Computed values

## GeSiN2O (space group P21), (100) surface, 4.8 Å film
PBE+D3(BJ) results
CBM depth below vacuum: 4.22 eV

## lithium thiophosphate (Li3PS4) (space group I-42m), (100) surface, 11.1 Å film
DFT (PBEsol) results
CBM depth below vacuum: 3.48 eV

## boron nitride (BN), substitutional Ge impurity at the N site in a sheet, 1 in 16
PBEsol+D3(BJ) results
CBM depth below vacuum: 4.71 eV

## HgZnS2 (space group P63mc), (10-10) surface, 10.2 Å film
DFT (PBEsol) results
CBM depth below vacuum: 4.76 eV

## Mg2ZnSi3N6 (space group Cm), (010) surface, 9.2 Å film
DFT (PBE) results
CBM depth below vacuum: 3.40 eV

## BiSb3Te2Se4, atomically thin sheet
HSE06@PBE results
remark: doubtful
CBM depth below vacuum: 4.72 eV

## WSSe (space group R3m), atomically thin sheet, 1 layer
PBE+D3(BJ) results
remark: doubtful
CBM depth below vacuum: 3.98 eV

## MgPbSSe (space group R3m), (11-20) surface, 4.0 Å film
DFT-LDA results
CBM depth below vacuum: 3.26 eV

## InSbTe3 (space group R3m), sheet, 1 layer
r2SCAN+rVV10 results
remark: doubtful
CBM depth below vacuum: 4.54 eV

## hexagonal La2O3 (space group P-3m1), (0001) surface, 18.1 Å film
DFT (PBE) results
CBM depth below vacuum: 1.59 eV
experiment: La2O3 (P-3m1): electron affinity 1.9 eV

## zinc telluride (ZnTe), (110) surface, 12.9 Å film
RPBE results
CBM depth below vacuum: 3.11 eV
experiment: ZnTe (F-43m): electron affinity 3.5 eV (approximate value)

## GaAlN2 (space group P3m1), (11-20) surface, 6.3 Å film
DFT (PBEsol) results
CBM depth below vacuum: 3.65 eV

## AlBP2 (space group P3m1), (11-20) surface, 3.5 Å film
DFT (PBEsol) results
CBM depth below vacuum: 4.45 eV

## aluminum phosphate (AlPO4) (space group P21), (001) surface, 13.5 Å film
HSE06 hybrid DFT results
CBM depth below vacuum: 2.87 eV

## wurtzite gallium phosphide (space group P63mc), (10-10) surface, 13.3 Å film
PBE0@PBE results
CBM depth below vacuum: 3.27 eV
experiment: GaP (cubic, F-43m): electron affinity 4 eV

## germanium diselenide (GeSe2) (space group Fdd2), (010) surface, 10.1 Å film
DFT (PBE) results
CBM depth below vacuum: 4.78 eV

## CaAlAs (space group P3m1), (11-20) surface, 9.9 Å film
r2SCAN meta-GGA results
CBM depth below vacuum: 3.30 eV

## Bi2Sb4Se3Te6 (space group C2/m), atomically thin sheet, 2 layers
r2SCAN+D4 results
CBM depth below vacuum: 4.35 eV

## MoOSe (space group P213), (001) surface, 11.1 Å film
r2SCAN meta-GGA results
remark: doubtful: the cells may differ in a second way, such as a distortion that only some of them made, so their differences needn't come from the stated change
CBM depth below vacuum: 4.99 eV

## aluminum arsenide (AlAs), (110) surface, 6.0 Å film
DFT-LDA results
CBM depth below vacuum: 5.28 eV
experiment: AlAs (zincblende, F-43m): electron affinity 3.5 eV (298 K)

## MgSbSe3 (space group R-3), sheet, 2 layers
PBE+D3(BJ) results
CBM depth below vacuum: 4.94 eV

## zincblende zinc sulfide, (110) surface, 9.5 Å film
r2SCAN+rVV10 results
CBM depth below vacuum: 3.39 eV
experiment: electron affinity 3.8 eV ((110) face, photoemission ionisation energy minus band gap)

## ZrSiN2F2, thin film exposing the (010) face, about 7 Å thick (on the ordered crystal's own axes)
PW91 results
CBM depth below vacuum: 3.22 eV

## zinc germanium nitride (ZnGeN2) (space group R3m), (11-20) surface, 6.4 Å film
r2SCAN meta-GGA results
CBM depth below vacuum: 4.73 eV